Computed values

potassium palladium carbide K2PdC2 in #164, (10-10) facet | DFT-r2SCAN | surface energy γ 0.27 J/m²
cesium tin oxide Cs4SnO4 in #114 | DFT-r2SCAN | volume per atom 26.5 Å3/atom; vs lab value: Cs4SnO4 (P21/c): volume = 25.88 Å³/atom (diffraction)
TlCuThTe3 in Pnma, temperature: 300 | DFT-HSE06 | phonon thermal conductivity along c at 300 K from Boltzmann transport calculations with the HSE06 hybrid functional 0.51 W/m·K
strontium calcium lead oxide Sr3Ca3Pb2O8 in #160, (10-14) facet | DFT-r2SCAN | surface energy γ 0.82 J/m²
sodium lutetium tin nitride NaLu6Sn2N9 in #162, (2-1-12) facet | r2SCAN+rVV10 | ionization potential 3.78 eV
K6NaMg7H8F13 in P4mm | DFT-HSE06 | valence band complexity factor Nv*K* from HSE06 1.1 | hole mass mh along the lowest-mass direction with the HSE06 hybrid functional 0.62 m_e | minimum vertical separation between the two highest valence bands near the VBM (HSE06) 0.22 eV | assured Nv*K* for holes (HSE06) 1.1 | assured valence-band density of states effective mass at the HSE06 level 0.96 m_e
SnZn2GeN4 in #7 | DD-r2SCANH with spin-orbit coupling | theoretical band gap 2.51 eV
lithium copper arsenide LiCuAs in #216 | DFT-r2SCAN | line resistivity at 8 nm linewidth and 300 K (square cross-section, r2SCAN) 20.1 micro-ohm cm